Simulation summary

Compound	Symmetry	System	Theory	Remark	Result	lab value
orthorhombic LiCuVO4	-	-	DFT (r2SCAN)	-	ΔHf -2.0 eV atom⁻¹	-
CsCl-type CsI	Pm-3m	on the r2SCAN+rVV10 structure	DD-RSH-CAM with spin-orbit coupling	-	theoretical minimum direct band gap 6.09 eV	band gap = 6.2 eV
Ba3NiTa2O9	P-3m1	-	HSEsol	in its own antiferromagnetic order	net magnetization 0.0 Bohr magnetons per atom	-
SbSeI	Pnma	-	PET-OMat, harmonic, on a structure that the potential relaxed and DFT didn't	without LO-TO splitting	highest-frequency Γ mode without LO–TO splitting 211 cm⁻¹	SbSeI (Pnma): highest zone-centre phonon = 207 cm⁻¹ (film, Raman)
chalcopyrite CuGaTe2	I-42d	-	HSEsol	-	elastic modulus C33 83.2 GPa; elastic modulus C44 38.4 GPa; elastic modulus C66 38.3 GPa	-
FeGe2	I4/mcm	-	DFT-PBEsol	-	ΔHf -0.2 eV atom⁻¹	-
γ-CuI	F-43m	on the r2SCAN+rVV10 structure	RPA	-	bulk modulus K 43 GPa	bulk modulus = 35.5 GPa
NaCl-type YbS	-	-	HSEsol	-	bulk modulus K 62 GPa	bulk modulus = 72 GPa
corundum (Al2O3)	-	-	PBE0	-	polycrystalline shear modulus G 164 GPa; polycrystalline Young's modulus E 405 GPa; Poisson's ratio of a randomly oriented polycrystal 0.238; elastic modulus C11 500 GPa; elastic modulus C12 166 GPa; elastic modulus C13 122 GPa	shear modulus = 158 GPa (corundum, ceramic, 99.9% pure, 1-6 um grains), Young's modulus = 390 GPa (99% Al2O3 ceramic), Poisson's ratio = 0.27 (α, ceramic, ~99% pure), C11 = 496 GPa (α, single crystal), C12 = 163.97 GPa (trigonal, single crystal, 300 K), C13 = 113 GPa (corundum, single crystal, 298 K)
kamiokite (Fe2Mo3O8)	-	-	RPBE	-	spin moment of iron 3.36 Bohr magnetons; spin moment of molybdenum 0.09 Bohr magnetons	ordered moment = 4.6 μB (for Fe, 4.2 K, neutron powder diffraction)
Heusler Ru2MnSi	Fm-3m	-	BLYP	-	ΔHf -0.3 eV atom⁻¹	-
Tl2Cu2SnS4	Ibam	-	BLYP	-	lattice parameter a 5.534 angstrom; cell parameter along the b axis 12.009 angstrom; c-axis length 14.156 angstrom	a = 5.379, b = 11.268, c = 13.413 Å (175 K, diffraction, on the paper's own axes)
Na3MoO4Cl	P4/nmm	-	DFT (LDA)	-	lattice parameter a 7.313 angstrom; c-axis length 5.189 angstrom	a = 7.494, c = 5.341 Å (296 K, diffraction)
Sr2YbNbO6	P21/c	-	RPBE	-	ΔHf -2.8 eV atom⁻¹	-
Ru2VSi	Fm-3m	-	OFR2	-	average volume per atom 13 Å3/atom	-
α-TeO2	P41212	-	DFT-PBEsol	of the electrons alone, at long wavelengths	real part of the refractive index 2.46; linear birefringence 0.168	refractive index = 2.35, size of the birefringence = 0.16 (paratellurite, single crystal, at 589 nm)